bcc molybdenum was studied in DFT (r2SCAN), where its atomic volume equals 16 Å³ per atom. Experimentally, Mo (Im-3m) has a volume of 15.58 Å³/atom (diffraction).

Al2PAs (space group P-4m2) (+3% biaxial strain parallel to (001)) was studied in GFN1-xTB (tight binding), where its atomic volume equals 22 Å³ per atom.

Within PET-MAD-S 1.6 (machine-learned potential), cubic boron monoarsenide is found to have an atomic volume of 14 Å³ per atom. Experimentally, it has a volume of 13.63 Å³/atom (diffraction).

Within DFT (r2SCAN), fluorite-type PtSn2 (space group Fm-3m) (-1.5% uniaxial strain along [111]) is found to have an atomic volume of 23 Å³ per atom. Experiment gives unstrained PtSn2 (Fm-3m) a volume of 22.25 Å³/atom (diffraction).

Within DFT-PBE, wurtzite ZnS (space group P63mc) (+0.8% uniaxial strain along [0001]) is found to have an atomic volume of 20 Å³ per atom. In the lab, unstrained ZnS (P63mc) shows a volume of 19.81 Å³/atom (diffraction).

zinc-blende gallium(III) phosphide (space group F-43m) was studied in DFT (r2SCAN), where its atomic volume equals 20 Å³ per atom. Experiment gives it a volume of 20.24 Å³/atom (diffraction).

NbC (space group P-6m2) was studied in DFT (r2SCAN), where its atomic volume equals 12 Å³ per atom. When NbC (Fm-3m) is measured, the volume is 11.16 Å³/atom (diffraction).

hawleyite (cadmium(II) sulfide) (-1.2% biaxial strain parallel to (001)) was studied in Stillinger-Weber (force field), where its atomic volume equals 24 Å³ per atom. When unstrained CdS (F-43m) is measured, the volume is 24.81 Å³/atom (diffraction).

Within vdW-DF-C09, MgCdTe2 (space group R3m) is found to have an atomic volume of 34 Å³ per atom.

L12 Ni3Ge (space group Pm-3m) (at 12 GPa) was studied in DFT (r2SCAN), where its atomic volume equals 10 Å³ per atom.

ScAlN2 (space group P4/nmm) was studied in DFT-PBEsol, where its atomic volume equals 10 Å³ per atom.

Within DFT-PBEsol, Pb2SnSTe2 (space group P-3m1) is found to have an atomic volume of 30 Å³ per atom.

β-carborundum (+1% biaxial strain parallel to (001)) was studied in Tersoff (force field), where its atomic volume equals 10 Å³ per atom. Experimentally, unstrained SiC (F-43m) has a volume of 10.35 Å³/atom (diffraction).

Within EAM (force field), L12 Pt3Pb (space group Pm-3m) is found to have an atomic volume of 19 Å³ per atom. In the lab, Pt3Pb (Pm-3m) shows a volume of 16.71 Å³/atom (diffraction).

Within PET-OMat-S (machine-learned potential), SnSi3 (space group P-4m2) is found to have an atomic volume of 24 Å³ per atom.

L12 LaTl3 (space group Pm-3m) was studied in DFT-PBEsol, where its atomic volume equals 28 Å³ per atom.